wurtzite CuCl in P63mc, (11-20) surface, 9.3 Å film / HSE06 hybrid DFT / calculated bandgap 2.96 eV [expt.: bulk CuCl (zincblende, F-43m): band gap = 3.42 eV (4 K, exciton absorption series)]
rutile GeO2 in P42/mnm, (110) surface, 15.7 Å film / HSE06@PBE / calculated bandgap 3.15 eV [expt.: bulk GeO2 (rutile, P42/mnm): band gap = 4.68 eV (10 K, optical absorption)]
H2CrO2 in Cmc21 / HSEsol (remark: not the ground state) / calculated bandgap 2.43 eV
PbBrI in R3m, isolated sheet, 1 layer / GGA-PBE / calculated bandgap 2.75 eV
InGa2As3 in Imm2 / HSE06@PBE / calculated bandgap 0.96 eV
1T-HfS2 / DFT-LDA / calculated bandgap 0.58 eV [expt.: band gap = 1.9 eV]
RbSbF6(11-20) slab in R-3, 11.6 Å film / HSEsol / calculated bandgap 7.59 eV
MoB4(110) slab in Immm, 7.6 Å film / revPBE / calculated bandgap 0.00 eV
Cs2Cd2I5Br in I4/mmm / HSE06 hybrid DFT / calculated bandgap 0.66 eV
alpha-MnS in Fm-3m, (001) surface, 20.4 Å film / revPBE (remark: not the ground state) / calculated bandgap 0.00 eV
wurtzite CdTe(11-20) slab, 9.3 Å film / PBE+D3(BJ) / calculated bandgap 1.57 eV [expt.: CdTe (P63mc): band gap = 1.47 eV (film, UV-Vis absorption)]
AlGaO3 in Pm / HSE06 hybrid DFT / calculated bandgap 4.65 eV [expt.: AlGaO3 (alloy, R-3c): band gap = 6.45 eV (film, XPS energy-loss onset)]
InGaPAs in P3m1 / HSEsol / calculated bandgap 0.58 eV
SnGeO4(100) slab in P-421m, 4.7 Å film / HSE06 hybrid DFT / calculated bandgap 4.14 eV
arsenopyrite (FeAsS) / DFT-LDA / calculated bandgap 0.78 eV [expt.: band gap = 0.78 eV]
Al5As4Sb in I-4m2 / HSE06 hybrid DFT / calculated bandgap 1.84 eV